Simulation summary

r²SCAN run on KBa₄B₃N₆ in Im3̄m, cubic finished: ρ = 4.49 g/cm3, ΔE vs. competing phases = -20 meV atom⁻¹, crystal binding energy relative to isolated atoms = 5.17 eV atom⁻¹
r2SCAN, against HSE06's band edges run on ZnAl2Te4 in Pc, interstitial H finished: donor ionization energy ΔE_D from the conduction band edge = 1.50 eV, H_i acceptor level above the VBM = 1.02 eV, deepest defect level measured from the nearest band edge = 1.02 eV
VASP (PBEsol) run on 10^20 cm⁻³ As-doped ZnTe from growth at 650 °C and anion share 0.2 finished: decimal logarithm of the hole number density per cubic centimetre = 20.00, acceptor ionization energy E_A = 0.0447 eV, log10 of the compensating charge density in cm⁻³ = 13.98, solute supersaturation Δμ = -0.0401 eV
r²SCAN run on Ta₂Os (103) in I4/mmm, tetragonal finished: surface energy σ = 2.62 J/m^2
HSE run on carbon-face (111) surface of cubic SiC strained by +0.8% and functionalized with CN, hydrogen and SiH₃ on one-third of the sites each finished: electron affinity (EA) = 5.68 eV
r²SCAN run on BaAl3 in I-4m2 finished: formation energy per atom = -0.25 eV atom⁻¹
Our DFT code (r2SCAN) run on 10^19.6 cm⁻³ Na-doped SnO from growth at 400 °C and anion share 1 finished: decimal logarithm of the hole number density per cubic centimetre = 19.62, solute supersaturation Δμ = 0.0155 eV
r2SCAN+rVV10 run on lanthanum diiodide (LaI₂) in P3̄m1, trigonal finished: atomic volume = 39.9 Å^3/atom; vs measured: LaI2 (I4/mmm): volume = 35.81 Å³/atom (diffraction)
GGA-PBE run on Pd₂B (110) in Pnnm, orthorhombic finished: surface energy σ = 1.28 J/m^2
an estimate of Eu²⁺'s light (r2SCAN+U ΔSCF and a learned potential's force constants) run on cubic K2SiF6 in Fm-3m finished: predicted full width at half maximum of Eu²⁺ emission at room temperature = 164 meV
r²SCAN run on Nd₈CdS₉F₈ (001) in I4/mmm, tetragonal finished: surface energy σ = 0.42 J/m^2
r2SCAN+rVV10 run on SrY2IrPt in Pmmn finished: magnetization M = 0.00 μ_B/atom
GGA-PBE run on KPt₂ (101̄1) in P6/mmm, hexagonal finished: surface energy σ = 0.57 J/m^2
r²SCAN run on TlGdO₂ in R3̄m, rhombohedral finished: magnetization M = 0.00 μ_B/atom
GGA-PBE run on H3CO–Si–CH2–Si–H dimers at +1.5% strain finished: strain and steric energy penalty = 0.19 eV per dimer, ionization energy E_I = 3.58 eV
r2SCAN+rVV10, against HSE06's band edges run on K₂BeO₂ in P2₁/c, monoclinic, substitutional N on the O site (NO) finished: donor ionization energy ΔE_D from the conduction band edge = 4.44 eV, height of the impurity acceptor level above the valence-band edge = 2.20 eV, deepest defect level measured from the nearest band edge = 2.20 eV
HSE run on orthorhombic lanthanum indate finished: calculated smallest direct band-gap energy E_g,dir = 4.31 eV
r²SCAN run on K4CO4 in C2/c finished: ρ = 2.76 g/cm3, ΔE vs. competing phases = 142 meV atom⁻¹, crystal binding energy relative to isolated atoms = 4.01 eV atom⁻¹
HSE run on Sc₆WO₁₂ in R3̄, rhombohedral finished: magnetization M = 0.00 μ_B/atom
HSE run on cubic mercury(II) fluoride finished: calculated smallest direct band-gap energy E_g,dir = 2.90 eV, calculated band gap including spin-orbit coupling = 2.48 eV
r2SCAN+rVV10 run on LiBC3 in Pmm2 finished: formation energy per atom = -0.01 eV atom⁻¹
VASP (LDA) run on junction formed by annealing 60 nm of Ge containing 4×10²⁰ cm⁻³ Ga over a background doping of 1×10¹⁸ cm⁻³ P for 0.06 s at 700 °C finished: active surface doping concentration = 32.6 10¹⁹ cm⁻³
GGA-PBE run on inverse perovskite Ba₃PbO (110) finished: surface energy σ = 0.42 J/m^2
Our DFT code (PBEsol) run on SiC: 4H-SiC with 3 Si added and 2 C removed, structure ff9d24 finished: net change in energy since the start = -2.02 eV